| formula | symmetry | case | theory | remark | result | expt. |
|---|---|---|---|---|---|---|
| α-germanium | - | - | GFN1-xTB (tight binding) | - | volume 24.4 Å³/atom | volume 22.63 Å³/atom (diffraction) |
| YSc2AlN4 | I4/mmm | - | HSE06 | - | theoretical band gap 1.37 eV | - |
| Pb3Hg3S3TeSe2 | P31m | - | PET-OMAD-S (machine-learned potential) | - | elastic constant C11 43.16 GPa; elastic constant C12 21.82 GPa; elastic constant C13 12.74 GPa; elastic constant C33 42.20 GPa; elastic constant C44 -17.32 GPa | - |
| V2NbTa2C5 | Imm2 | - | GGA-PBE | - | formation energy -0.54 eV/atom | - |
| BiO2 | P42/mnm | started as Imma | MACE-MPA-0 (machine-learned potential) | - | volume 15.9 Å³/atom | BiO2 (P21/m): volume 23.80 Å³/atom (298 K, diffraction) |
| PdRuSi2 | P2_1/m | - | GGA-PBE | - | volume 14.3 Å³/atom | - |
| Rh3Cu | Pmmm | - | AM05 | without LO-TO splitting | highest zone-center phonon 248 cm-1 | - |
| FeNiO2 | C2/m | - | GGA-PBEsol | - | lattice constant a 5.349 Å; lattice constant b 2.842 Å; lattice constant c 4.990 Å; density 6.703 g/cm³; mean distance to the nearest neighbour 2.063 Å; β of the conventional cell 106.8 ° | - |
| ZrTiS4 | I-4m2 | - | PW91 | doubtful | density of states within about 0.2 eV of the Fermi level 0.081 states/eV per atom | - |
| PdCuSnBi | P3m1 | - | MACE-MPA-0 (machine-learned potential) | without LO-TO splitting | highest zone-center phonon 188 cm-1 | - |
| thorium diantimonide | P4/nmm | +0.75% (110) biaxial strain | GGA-PBEsol | - | density of states within about 0.2 eV of the Fermi level 0.394 states/eV per atom; energy relative to the unstrained cell 1.661 meV/atom; mean in-plane stress, positive in tension 1.248 GPa | - |
| K2AgLuCl6 | Fm-3m | - | HSE06 | - | theoretical smallest direct gap 5.528 eV | - |
| NaH | Fm-3m | -1.2% uniaxial strain along [001] | PET-OMat-S (machine-learned potential) | - | energy relative to the unstrained cell 0.247 meV/atom; uniaxial stress, positive in tension -0.486 GPa | - |
| ZrPtS2Se2 | P-3m1 | - | PBE+D3(BJ) | - | lowest optical phonon at the zone centre (negative if imaginary) 22.68 cm⁻¹ | - |
| HfZrMo2O8 | C222 | - | GGA-PBEsol | - | formation energy -2.56 eV/atom | - |
| FeCo2 | R3m | -1.5% (10-10) biaxial strain | vdW-DF2 | - | magnetic moment 1.82 μB/atom | - |
| BiAlO3 | R3m | - | LDA | - | volume 10.7 Å³/atom | - |
| cubic molybdenum hexafluoride | Im-3m | - | r²SCAN+rVV10 | - | volume 17.5 Å³/atom | MoF6 (Pnma): volume 14.84 Å³/atom (diffraction) |
| BaAg2Al | R-3m | - | GGA-PBEsol | - | density of states within about 0.2 eV of the Fermi level 0.551 states/eV per atom; mean Fermi velocity 5.765 10⁵ m/s | - |
| Ca3SbN | Pm-3m | under uniaxial strain of +1% in the [110] direction | PW91 | - | energy relative to the unstrained cell 0.739 meV/atom; uniaxial stress, positive in tension 1.135 GPa | - |
| MoTi3V2N6 | Pmm2 | - | MACE-MPA-0 (machine-learned potential) | - | lowest optical phonon at the zone centre (negative if imaginary) -127.2 cm⁻¹ | - |
| Ni3Cu3Sn2 | Pm | -3% strain along the [100] axis, no transverse cell relaxation | LDA | - | density of states within about 0.2 eV of the Fermi level 0.434 states/eV per atom; energy relative to the unstrained cell 8.802 meV/atom; uniaxial stress, positive in tension -7.795 GPa | - |
| PbNi2O3 | Cmmm | at p = 6 GPa | WC | - | density of states within about 0.2 eV of the Fermi level 0.674 states/eV per atom; spin polarisation near the Fermi level -30.65 %; largest spin moment on one atom 0.250 μB | - |
| GeSi3 | P3m1 | +1.2% (0001) biaxial strain | PET-OMat-S (machine-learned potential) | without LO-TO splitting | highest zone-center phonon 470 cm-1 | Si0.75Ge0.25 (diamond-type random alloy, Fd-3m): highest zone-centre phonon 502 cm⁻¹ (film, 300 K, Raman scattering) |